Calculated properties

compound  symmetry  case  functional  remark  result  expt.
MgZn3Sn2O8  Pm  -  rigid-ion Morse (force field)  doubtful: the cell and its end members may not have kept one structure  mixing enthalpy with respect to Pbam Mg2SnO4 and Pbam Zn2SnO4 4.576 meV per atom  -
thenardite-type Ag2SO4(010) surface  -  thickness t = 14.2 Å  LDA  -  theoretical smallest valence-to-conduction band gap at the same k-point 1.398 eV  -
SnSiO4(010) surface  Cmmm  thickness t = 9.7 Å  HSE06@PBE  -  theoretical smallest valence-to-conduction band gap at the same k-point 3.248 eV  -
InBi  P4/nmm  -  PBEsol  -  volume per atom 29.1 Å³ per atom  volume = 29.88 Å³/atom (diffraction)
B1 ZrN  -  substitutional boron on the nitrogen site (B_N), x_B = 6.25%  PBEsol  -  lattice parameter along the a axis 4.573 Å; mean dopant-site bond length (CN = 6) 2.296 Å; lattice volume change on a per-atom basis 1.188 %  -
TaNb2V3N6  P-6m2  substitutional carbon on the nitrogen site (C_N) (next to 3 Nb and 3 Ta), x_C = 5.56%  PBE  -  density of states within about 0.4 eV of the Fermi energy 0.256 states/eV per atom  -
ZrNbN2  P-6m2  (11-20) surface, 9.1 Å film  AM05  doubtful: it includes the strain energy of another functional's geometry  specific surface energy 2.74 J m⁻²  -
cubic BAs  -  -  LDA  -  volume per atom 13.2 Å³ per atom  volume = 13.63 Å³/atom (diffraction)
Ti2GeO6  C2  -  PBEsol  doubtful  average electron effective mass 1.84 mₑ  -
Y3Ti3Al2C2  P4mm  -  r2SCAN  -  density of states within about 0.4 eV of the Fermi energy 0.639 states/eV per atom  -
vulcanite CuTe  Pmmn  nanosheet, thickness of 2 layers  LDA  -  density of states within about 0.2 eV of the Fermi energy 0.372 states/eV per atom  -
ε-InSe  P-6m2  sheet, 3 layers  PBE+D3  -  theoretical smallest valence-to-conduction band gap at the same k-point 0.799 eV  InSe (P-6m2): optical gap = 1.9 eV (film, 2 layers, 300 K, photoluminescence)